DFT results

1. AgAl₂Ru₂Ti (Cmmm, orthorhombic): PBEsol frequency of the lowest Γ-point optical mode (negative values denote imaginary frequencies) 124.3 1/cm
2. CaCdO₈Sn₃ (Cm, monoclinic): r2SCAN+rVV10 ΔH_f -2.06 eV per atom
3. ZnSe (P3m1): r²SCAN volume 22.7 Å3/atom; vs lab value: ZnSe (F-43m): volume = 22.55 Å³/atom (diffraction)
4. Al₂As₂GaP (Immm, orthorhombic): PET-OMat-S (machine-learned potential) volume 18.2 Å3/atom
5. MgNb2Rh3 (P4/mmm): optB88-vdW (remark: doubtful: it includes the strain energy of another functional's geometry) ΔH_f -0.48 eV per atom
6. ordered Ga₀.₅Al₀.₅As₀.₅Sb₀.₅ (Pmm2, orthorhombic): r2SCAN-L ΔH_f -0.34 eV per atom
7. Hf₃O₈Sn (I4̄2m, tetragonal): GW (G0W0@r2SCAN) calculated band gap E_g 5.69 eV
8. ZrBr4 (P2/c): MACE-MPA-0+D3(BJ) (machine-learned potential) ΔH_f -1.71 eV per atom; vs lab value: ZrBr4 (cubic, Pa-3): formation enthalpy = -760.7 kJ/mol (298 K)
9. TiO2 (R3m): HSE06+D3(BJ) calculated band gap E_g 1.86 eV; vs lab value: TiO2 (phase not stated): band gap = 3.2 eV (bulk)
10. Pb₅S₂SnTe₄ (Pm, monoclinic), ε_biax = -3.6% in the (100) plane, all other strains zero: LDA (remark: doubtful: the gap is so narrow that the bands may be crossed or inverted) calculated band gap E_g 0.04 eV
11. GaV₂ (I4/mmm, tetragonal), in the unit cell of V₂Al: r2SCAN+D3(BJ) (remark: doubtful) intraband plasma frequency ω_p (E ∥ c) 2.107 eV
12. Pd2Ni2GeSi (P4mm): r²SCAN electronic DOS in a window of about ±0.2 eV centered on the Fermi energy 0.149 states/eV per atom
13. As₅B₂Ga₂In (R3m, rhombohedral): PET-OMat-S (machine-learned potential) ΔH_f 0.08 eV per atom
14. Hf3Fe2Ni (P4/mmm): r²SCAN lattice parameter a 3.113 Å, unit-cell parameter c 9.547 Å, density ρ 12.67 g/cm^3, nearest-neighbor distance averaged over all atoms 2.710 Å, average distance between Hf and its 8 nearest neighbours 2.716 Å
15. IrMgScSi (F4̄3m, cubic): WC volume 15.2 Å3/atom
16. AsCsZn (P6₃/mmc, hexagonal): PET-OMat-S (machine-learned potential) C44 9.87 GPa, isotropic Poisson ratio (VRH) 0.238, polycrystalline longitudinal sound velocity 3.174 km s⁻¹, transverse acoustic velocity v_T in polycrystalline form 1.861 km s⁻¹, Debye temperature from elastic wave velocities 193.2 K